compound & symmetry & system & experiment & method & remark & calculated band gap Eg [eV] \\
\hline
ordered Cd0.5Hg0.5S & Cm & - & - & GLLB-SC & - & 1.1 \\
MgGePb2N4 & Fmm2 & - & - & optB88-vdW & - & 0.0 \\
ordered Sc0.5Al0.5N & Cm & - & - & optB88-vdW & - & 3.4 \\
InGa3As4 & Amm2 & +1.5% biaxial strain in the (001) plane & In0.25Ga0.75As (alloy, F-43m): band gap = 1.18 eV (film, strained on GaAs, optical measurement) & r²SCAN & - & 0.3 \\
ordered W0.25Mo0.75Te2 & Pmm2 & - & - & HSE06@PBE & - & 1.1 \\
Ba2OS & R-3m & (0001) in-plane biaxial strain of +2% & - & LDA & - & 1.9 \\
ordered In0.5Al0.5P & P-4m2 & - & In0.5Al0.5P (alloy, F-43m): smallest direct gap = 2.61 eV (film, 6e+17 carriers per cm³, p-type cladding layer in laser structure, photoreflectance) & LDA & - & 1.5 \\
OsGe & P2_13 & - & - & HSE06@PBE & - & 0.8 \\
orthorhombic LuCrO3 & - & at p = 9 GPa & - & PBE0 & not the ground state & 5.1 \\
PdPtCo2O4 & C2/m & - & - & r²SCAN & - & 0.0 \\
BaTiV2O8 & I-4m2 & at p = 6 GPa & - & HSE06 & - & 2.9 \\
GaB5As6 & Pmm2 & -3% [001] uniaxial strain & - & LDA & - & 0.2 \\
Sb2Te3 & - & two-dimensional (2D) nanosheet, uniaxial ΔL/L0 = +4% along the in-plane direction orthogonal to a shortest lattice vector & - & HSE06@PBE & - & 1.1 \\
AlB2N2Sb & Cm & - & - & HSE06 & - & 0.7 \\
LaGdV2O6 & P4/mmm & - & - & HSEsol & not the ground state & 0.0 \\
L21 Co2FeAl & - & with the lattice vectors of Co2FeSi & - & PW91 & - & 0.0 \\
GaAl4P5 & Cm & -1% biaxial strain in the (001) plane & - & PBEsol & - & 1.4 \\
ordered Rb0.5Na0.5BiO2 & C2 & - & - & HSE06@PBE & - & 3.1 \\
Fe5Ni3 & Cmmm & (100) in-plane biaxial strain of +2.4% & - & PBE & - & 0.0 \\
GeSiCSn & P3m1 & +3.6% uniaxial deformation along [0001], cell otherwise fixed & - & LDA & - & 0.0 \\
CaAl2SnO6 & R-3 & at 3 GPa & - & PBEsol & - & 4.2 \\
ordered Mg0.5Zn0.5Sc2O4 & F-43m & - & - & r²SCAN & - & 4.2 \\
MgZnO2 & P3m1 & P3m1 order with 17% unlike pairs & MgZnO2 (alloy, P63mc): band gap = 4.5 eV (film) & PBE & - & 1.4 \\
MgGeO3 & C2/m & +1.5% uniaxial deformation along [100], cell otherwise fixed & unstrained MgGeO3 (Pbca): optical gap = 5.68 eV (polycrystal, 295 K, diffuse reflectance) & HSE06@PBE & - & 4.4 \\